## CsCeO2 in P4/mmm
rSCAN results
remark: doubtful
near-Fermi-level density of states (DOS, window half-width ≈ 0.2 eV): 0.382 states/eV per atom
spin polarization near the Fermi level: 74.41 %

## Ta2WMoSe8 in Pmm2, orthorhombic, +2.4% biaxial strain in the (010) plane
LDA results
E_strain: 13.97 meV per atom
mean in-plane stress σ∥ (positive = tensile): 4.517 GPa

## AlVTe4, sheet
PBEsol results
E_vac − EF: 5.0 eV

## SnSi3O8 in C2, monoclinic, +3% uniaxial strain along [010], other dimensions held
SevenNet-0 (machine-learned potential) results
E_strain: 1.338 meV per atom
σ_uniaxial (tensile > 0): 0.770 GPa

## wurtzite cadmium selenide in P63mc, hexagonal
PBE results
V/N: 30 Å³ per atom
experiment: volume = 28.05 Å³/atom (diffraction)

## Cd5S4Se in Imm2, orthorhombic
PBEsol results
CBM effective mass: 0.10 mₑ

## double perovskite ScPb2SbO6
PBE results
remark: doubtful
harmonic mean of the directional hole effective masses: 0.869 mₑ

## ScTiN2 in P4/mmm, tetragonal, at 10 GPa
r2SCAN results
relative change in volume ΔV/V0: -3.659 %

## Cs2Cd2Br3Cl3 in R-3m, rhombohedral
PBEsol results
V/N: 31 Å³ per atom

## K2PbTiO4 in I-4m2
MACE-MPA-0 (machine-learned potential) results
frequency of the lowest Γ-point optical mode (negative values denote imaginary frequencies): -452.6 cm-1

## MgZn2O3 in P3m1, trigonal, P3m1 order with 33% unlike pairs
PBE+D3 results
V/N: 12 Å³ per atom

## B1 calcium selenide
LDA results
calculated direct band gap: 2.792 eV
experiment: smallest direct gap = 4.9 eV (NaCl type, single crystal, 2 K, direct gap at X point)